| compound | symmetry | case | theory | remark | theoretical E$_{g}$ [eV] | experiment |
|---|---|---|---|---|---|---|
| NiPS$_{3}$ | C2/m | +3% [100] uniaxial strain, lateral dimensions fixed | vdW-DF-cx | not the ground state | 0.00 | NiPS3 (C2/m): optical gap 1.8 eV (roughly, the onset of absorption above weak d–d peaks, between 10 and 400 K, by spectroscopic ellipsometry, on a single crystal) |
| MgSnTa2O8 | Amm2 | -0.5% biaxial strain in the (010) plane | r2SCAN0 | - | 4.66 | - |
| indium phosphide InP | - | (001) plane strained biaxially by +1% | SCAN | - | 0.87 | unstrained InP (cubic (-43m), F-43m): band gap 1.35 eV |
| AlGa$_{2}$Sb$_{3}$S$_{9}$ | - | sheet | hybrid DFT (HSE06) | - | 1.50 | - |
| romarchite (SnO) | - | ε_[001] = +0.8%, uniaxial | LDA (VWN) | doubtful: so small a gap may close between the k-points | 0.06 | unstrained SnO (P4/nmm): band gap 0.7 eV (indirect, approximate) |
| intermetallic WNb | Imma | - | WC | - | 0.00 | - |
| ordered Ga$_{0.75}$Al$_{0.25}$P | Pmm2 | ε_[001] = -3%, uniaxial | GW (G₀W₀@PBEsol) | - | 1.79 | - |
| SnF2 | P41212 | +1.6% uniaxial strain along [100] | hybrid DFT (HSE06) | - | 4.29 | - |
| Ni5Zn4Ga | P4/m | - | DFT (PBEsol) | - | 0.00 | - |
| cubic ScN | - | ε_[110] = +2.4%, uniaxial | WC | - | 0.00 | unstrained ScN (Fm-3m): band gap 0.9 eV |
| TaVO5 | P21/m | - | r2SCANh | - | 2.66 | - |
| ordered Hf$_{0.5}$Zr$_{0.5}$S$_{2}$ | P2/m | (100) plane strained biaxially by +2% | PBE0@PBE | - | 2.42 | - |
| ordered Sn$_{0.75}$Ge$_{0.25}$O | P2$_{1}$ | - | HSE06@PBE | - | 2.22 | - |
| ordered In$_{0.5}$Ga$_{0.5}$N | P3m1 | P3m1-ordered, unlike-pair fraction 38% | HSE06@PBE | - | 1.34 | In0.5Ga0.5N (alloy, wurtzite, P63mc): band gap 1.75 eV (film, 295 K, optical absorption) |
| ZrTi3Si8 | Amm2 | +1.6% uniaxial strain along [010] | DFT (PBEsol) | - | 0.00 | - |
| alpha-Ga | - | ε_[010] = -2%, uniaxial | DFT-LDA | - | 0.00 | unstrained Ga (Cmce): band gap 0 eV (a metal, no gap) |
| Mg2GeO4 | P-3m1 | -1.6% uniaxial strain along [11-20] | DFT (r2SCAN) | - | 4.23 | Mg2GeO4 (spinel, Fd-3m): optical gap 5.1 eV (film, spectroscopic ellipsometry) |
| fluorite-type SrCl$_{2}$ | - | - | DFT (PBEsol) | - | 5.23 | band gap 7.5 eV |
| lanthanum rhodium arsenide LaRh$_{2}$As$_{2}$ | P4/nmm | (001) plane strained biaxially by +1.5% | vdW-DF | - | 0.00 | unstrained LaRh2As2 (tetragonal CaBe2Ge2-type, P4/nmm): band gap 0 eV (metallic, no gap) |
| molybdenum vanadium sulfide MoVS$_{4}$ | - | sheet, uniaxial ΔL/L$_{0}$ = +2% along the in-plane direction orthogonal to a shortest lattice vector | optB86b-vdW | - | 0.00 | - |
| ScMg$_{2}$Se$_{3}$F | P$\bar{6}$m2 | (0001) plane strained biaxially by -1.5% | rSCAN | - | 1.73 | - |
| indium aluminum arsenide In$_{5}$AlAs$_{6}$ | Immm | - | DFT (PBE) | - | 0.00 | - |
| lead scandium tantalum oxide Pb$_{2}$ScTaO$_{6}$ | P4/mmm | - | vdW-DF-C09 | - | 2.03 | - |
| TmLi2In | Fm-3m | - | PW91 | - | 0.00 | - |